DFT results

Task: estimate the HSE06 result for Y6AlSnC2 (space group Fm-3m) (remark: without LO-TO splitting).
Answer: highest optical phonon frequency at Γ 499 cm^-1

Task: estimate the HSE06 result for CsNaTe (space group P-6m2) (remark: without LO-TO splitting).
Answer: highest optical phonon frequency at Γ 181 cm^-1

Q: What does r2SCAN give for BiLiO<sub>6</sub>Ti<sub>2</sub> (space group P4mm)?
A: The crystal density is 5.336 g cm⁻³, the mean nearest-neighbour (NN) spacing is 1.902 Å, the unit-cell parameter a is 5.298 Å and the mean bond length between the Li site and its 8 nearest neighbours is 2.505 Å.

Task: estimate the r2SCAN result for L10 MnPd (space group P4/mmm).
Answer: unit-cell parameter a 3.189 Å, lattice constant c 2.952 Å, crystal density 8.926 g cm⁻³, mean nearest-neighbour (NN) spacing 2.695 Å, minimum distance from Mn to its nearest neighbors 2.695 Å and distance from Mn to its farthest first-shell neighbor 3.189 Å
As measured, it has a = 2.877, c = 3.585 Å (diffraction).